Calculated properties

compound	space group	experiment	method	formation energy [eV per atom]
CrOCl	Pmmn	formation enthalpy = -139 kcal/mol, or -2.01 eV/atom	r2SCAN+D4	-2.07
B2 AgLa	-	-	RPBE	-0.28
chromium(II) fluoride	P2₁/c	formation enthalpy = -780.7 kJ/mol (298.15 K, critical assessment of measured equilibria)	revPBE	-2.18
NaH3Se2O6	P21/c	formation enthalpy = -1316.6 kJ/mol (single crystal, 298.15 K, solution/reaction calorimetry)	PBEsol	-1.11
O₈Te₃Zn₂	C2/c	formation enthalpy = -1722 kJ/mol, or -1.373 eV/atom (powder, 298.15 K, acid-solution calorimetry in 5 N HCl)	r2SCANh	-1.27
cobalt antimonate	P4₂/mnm	-	r2SCAN+rVV10, corrected for spin-orbit coupling	-1.57
B2 TmZn	-	-	BLYP	-0.37
antifluorite sodium sulphide	-	formation enthalpy = -373.2 kJ/mol (298 K)	PET-MAD (a learned potential that was trained on r2SCAN), at its own relaxed structure and not DFT's	-1.28
Ag₂Sc	I4/mmm	-	PBE0	-0.30
Ba3MgTa2O9	P-3m1	-	r2SCANh	-3.32
Al₃H₃Mn₂O₁₄Si₃	P2₁/m	-	revTPSS	-2.34
Bi2ZnB2O7	Pba2	-	r2SCAN0	-1.94
trigonal lithium hexafluorozirconate	-	-	BEEF-vdW	-3.55
LaRh	Cmcm	formation enthalpy = -113 kJ/mol, or -0.584 eV/atom (298 K, high temperature calorimetry)	r²SCAN	-0.76
Na3WO4Cl	P4/nmm	-	optB86b-vdW	-2.22
kagome-staircase nickel orthovanadate	-	-	r2SCAN+D3	-1.97
L12 PbPd₃	-	formation enthalpy = -118 kJ/mol, or -0.307 eV per atom (give or take 0.032, by direct synthesis calorimetry)	BEEF-vdW, with its ensemble's spread	-0.29
GaHfNi₂	Fm-3m	-	rVV10	-0.52
Au₂K₂S₄Sn	P-1	-	PBE+D3	-0.69
sodium triborate	P2₁/c	formation enthalpy = -2299.1 kJ/mol (monoclinic, 298 K)	HSE06	-2.49
Tl2BiP2S7	C2/c	-	rVV10	-0.40
Au₂Ti	I4/mmm	-	BEEF-vdW, with its ensemble's spread	-0.37
Cs2Hg3S4	Ibam	-	r²SCAN	-0.74
AlNiY	P-62m	-	optB86b-vdW	-0.63
Nd2Ti2O7	P21	-	PBE0	-3.47
TlTiO(PO4)	Pna21	-	HSEsol	-2.53
EuGa₂Se₄	Fddd	-	revPBE	-1.00
spinel silver molybdate	-	formation enthalpy = -200.5 kcal/mol, or -1.242 eV/atom (298 K)	r²SCAN	-1.32
GaKSe₄Sn	I222	-	B3LYP	-0.83
CsCl-type thallium(I) bromide	-	formation enthalpy = -173 kJ/mol (298 K)	revPBE	-0.85
barium nickel tantalate	P-3m1	-	PBE	-2.71
sodium sulphate-V	-	formation enthalpy = -1384.5 kJ/mol (298 K)	B3LYP	-1.90